Simulation summary

At the PBE0@PBE level, β-NaFeO2-type MgSiN2(100) surface (t_film = 5.3 Å) shows a calculated lowest direct bandgap of 4.327 eV. Experiment gives MgSiN2 (Pna21) a smallest direct gap of 6.35 eV (film, optical transmittance).